| crystal | symmetry | system | method | remark | computed band gap [eV] | observed |
|---|---|---|---|---|---|---|
| (100)-oriented B3N2P surface | Imm2 | film 8.3 angstroms in thickness | HSE06@PBE | - | 2.7 | - |
| HfSSe | P2/m | sheet, 2 layers | HSE06@PBE | - | 1.3 | - |
| (110)-oriented In2PAs surface | I-42d | film 8.6 angstroms in thickness | PBEsol | - | 1.0 | - |
| In3Al2P2As3 | Cm | - | HSE06@PBE | - | 1.5 | - |
| Ni2Si | Fmmm | - | PBE | - | 0.0 | Ni2Si (Pnma): band gap = 0 eV (metallic, no gap) |
| MgO | Fm-3m | - | HSE03 | - | 6.1 | band gap = 7.77 eV (reflectance) |
| Mo4S3Se2Te3 | Pm | - | rev-vdW-DF2 | - | 0.7 | - |
| beta-PbO | Pbcm | free-standing 2D crystal, 2-layer | HSE03 | - | 3.1 | bulk PbO (β-PbO massicot, orthorhombic, Pbcm): band gap = 2.7 eV |
| Co3Cl5Br | Cm | - | r²SCAN0 | - | 5.0 | - |
| Ta2V2C3N | Fmm2 | - | PBE | - | 0.0 | - |
| zinc-blende HfC | F-43m | - | HSE06@PBE | doubtful: the step to a band edge, which was taken from another method's bands, may not hold here | 0.9 | - |
| Hg3ZnS2Se2 | Pmm2 | - | PBEsol+D3(BJ) | - | 0.0 | - |